Computed values

GaAl2BN4 (I-42m), -3% isotropic strain within the (001) plane; PBEsol; volume 9 Å³/atom
Cs4H2ClBr (P2/m), at 6 GPa; PET-OMAD-S (machine-learned potential); volume 27 Å³/atom
ZrNiAgAl (P-3m1); BEEF-vdW; volume 17 Å³/atom
YSH (P-6m2); PBEsol; volume 15 Å³/atom
delafossite LuAgO2 (R-3m); HSE06; volume 16 Å³/atom
magnesium bismuth oxide MgBiO3 (R-3), -2% isotropic strain within the (10-10) plane; BEEF-vdW; volume 14 Å³/atom
Ag4Zn2InGa (Cmmm), +0.75% uniaxial strain along [001]; HSE06; volume 17 Å³/atom
lanthanum gold oxide LaAuO (P4/nmm); mBEEF; volume 21 Å³/atom
W2CoIr3 (R-3m); PBEsol (remark: not the ground state); volume 14 Å³/atom
calcium aluminum arsenide Ca3Al2As4 (C2/c); HSE06; volume 24 Å³/atom
Bi3O4I (P4/mmm); LDA; volume 19 Å³/atom
Y-Rh-In-Al compound Y3RhIn2Al3 (P-62m); SCAN; volume 22 Å³/atom
calcium cadmium zinc telluride CaCd2Zn2Te5 (R3m), -0.75% axial strain in the [0001] direction; PBEsol; volume 33 Å³/atom
Ir-Pt-Cu compound IrPt2Cu (Pmmm); PET-OMat-S (machine-learned potential); volume 14 Å³/atom
B2 CoHf (Pm-3m); HISS (remark: not the ground state); volume 17 Å³/atom; vs experimental value: volume 15.84 Å³/atom (diffraction)
Sr2NiCuSb2 (P-6m2), +2.4% biaxial strain in the (0001) plane; r2SCAN+rVV10; volume 26 Å³/atom
Si3GeS4Se4 (P1); LDA; volume 24 Å³/atom
palladium tin selenide Pd5SnSe2 (I4/mmm), -1.5% isotropic strain within the (001) plane; HSE06+D3(BJ); volume 16 Å³/atom
Ta2AsPO10 (P-4m2); r2SCAN; volume 12 Å³/atom
AlBP2 (Pmn2_1), +0.8% axial strain in the [001] direction; PBEsol; volume 16 Å³/atom
PdTeSe (P3m1); HSE06; volume 22 Å³/atom
Mo-Ni compound Mo3Ni2 (C2/m); PBEsol; volume 13 Å³/atom
HfSi5C6 (R3), +3% isotropic strain within the (0001) plane; PBEsol; volume 12 Å³/atom
Ag2CdGeTeSe3 (Cm); MACE-MPA-0 (machine-learned potential); volume 29 Å³/atom
Sc2Si2O7 (P2_1/c); r2SCAN; volume 11 Å³/atom; vs experimental value: Sc2Si2O7 (C2/m): volume 11.47 Å³/atom (diffraction)
W-Mo-Co-Al compound WMoCoAl (F-43m); PBEsol; volume 14 Å³/atom
SrTiSi2O7 (Cmcm), +0.75% axial strain in the [001] direction; r2SCAN; volume 13 Å³/atom
ZrSe2Br2 (C2/m); rVV10; volume 28 Å³/atom
Nb-Pt-Cu compound NbPtCu4 (F-43m), +1.6% isotropic strain within the (110) plane; LDA; volume 13 Å³/atom
N3SO2F (Cc), at 1.5 GPa; LDA; volume 12 Å³/atom
Ni-Ag compound Ni5Ag (P4/mmm); PBEsol; volume 11 Å³/atom
Be4SiGe (R-3m); LDA; volume 12 Å³/atom